Calculated properties

- wulfenite (lead molybdate): PET-OMat-S (machine-learned potential) volume 16 Å³ per atom [experiment: volume 14.88 Å³/atom (diffraction)]
- RbInS<sub>2</sub> [No. 122], (110) surface plane, slab thickness = 7.8 Å: PBEsol ionization potential 4.8 eV
- InSbTe<sub>3</sub> [No. 160], two-dimensional (2D) nanosheet, 3-layer-thick film: LDA (remark: doubtful) work function 5.2 eV
- Mg<sub>4</sub>AgAu<sub>3</sub> [No. 229]: r2SCAN formation energy -0.5 eV per atom
- ordered In<sub>0.2</sub>Al<sub>0.8</sub>P<sub>0.4</sub>As<sub>0.6</sub> [No. 160]: PBEsol elastic constant C13 39.93 GPa, elastic constant C33 143.2 GPa, elastic constant C44 33.43 GPa
- InAlS3 [R3c], (11-20) surface, 9.5 Å film: PBE mean distance to the nearest neighbour 2.347 Å, distance between the film's outermost nuclei 9.613 Å, shortest distance between two atoms 2.270 Å
- Au3CuSn4 [P2/m]: r2SCAN density of states within about 0.4 eV of the Fermi level 0.326 states/eV per atom
- Fe3Ni [Fm-3m]: PBEsol net magnetic moment 2.1 μB per atom
- Al8As3PSb4 [R3m]: MACE-MPA-0 (machine-learned potential) shear modulus (Hill average) 28.24 GPa, Young's modulus (Hill average) 73.64 GPa, elastic constant C11 104.4 GPa, elastic constant C12 41.35 GPa, elastic constant C13 38.79 GPa, elastic constant C33 116.4 GPa
- Hf<sub>2</sub>ZrCN<sub>2</sub> [No. 44], V<sub>Hf</sub><sup>0</sup> center (site 2 of 2), biaxial ε<sub>∥</sub> = -1%, (001) plane in the ordered lattice's basis, cell size 30 atoms: vdW-DF-cx density of states within about 0.4 eV of the Fermi level 0.205 states/eV per atom
- ordered Ga<sub>0.8</sub>Al<sub>0.2</sub>P [No. 119], (100) surface plane, slab thickness = 7.7 Å: PBE+D3(BJ) (remark: doubtful: it includes the strain energy of another functional's geometry) surface energy 1.1 J/m²
- ordered PtSi<sub>0.5</sub>Ge<sub>0.5</sub> [No. 26], (010) surface plane, slab thickness = 6.1 Å: PBE theoretical band gap 0.0 eV
- ordered Cd<sub>0.5</sub>Hg<sub>0.5</sub>Se<sub>0.25</sub>Te<sub>0.75</sub> [No. 8]: Stillinger-Weber (force field) transverse speed of sound in a polycrystal 1.624 km/s, elastic Debye temperature 170.0 K
- hexagonal La2O3 [P-3m1], (0001) surface, 12.1 Å film: PBEsol electron affinity 1.5 eV [experiment: La2O3 (P-3m1): electron affinity 1.9 eV]
- low quartz (silica), Al<sub>Si</sub> center, substitution level 1/9: PBE+D3 theoretical widest gap near the Fermi level 5.567 eV, theoretical gap between filled and empty levels 0.000 eV [experiment: undoped SiO2 (quartz, P3121): band gap 9.0 eV (approximate)]
- HgZnSSe [R3m], (11-20) surface, 4.1 Å film: PBEsol surface energy 0.3 J/m²